Computed values

r²SCAN run on monoclinic Rb2Ga2O(BO3)2 (#14) finished: volume = 15 Å³/atom [observed: volume = 15.22 Å³/atom (297 K, diffraction)]
r²SCAN run on cubic Mg6AlO8 (#225) finished: volume = 10 Å³/atom
r²SCAN run on orthorhombic Ni5Al6 (#63) finished: volume = 12 Å³/atom
r²SCAN run on orthorhombic ScPtGe (#62) finished: volume = 17 Å³/atom
r2SCAN+rVV10 run on monoclinic InTe (#10) finished: volume = 36 Å³/atom [observed: InTe (Fm-3m): volume = 29.22 Å³/atom (diffraction)]
r²SCAN run on In3TaTe4 (I-43m) finished: volume = 36 Å³/atom
r²SCAN run on orthorhombic NaCa2Zn2Ga9 (#71) finished: volume = 19 Å³/atom
r²SCAN run on tetragonal Cr12FeSi26 (#87) finished: volume = 12 Å³/atom
r²SCAN run on tetragonal TcFe2Pd5 (#139) finished: volume = 14 Å³/atom
r²SCAN run on tetragonal RaBa3SrO(O2)4 (#107) finished: volume = 17 Å³/atom
r²SCAN run on tetragonal KPb7Mo8O32 (#82) finished: volume = 15 Å³/atom
HSE run on trigonal AlSi2S (#164) finished: volume = 22 Å³/atom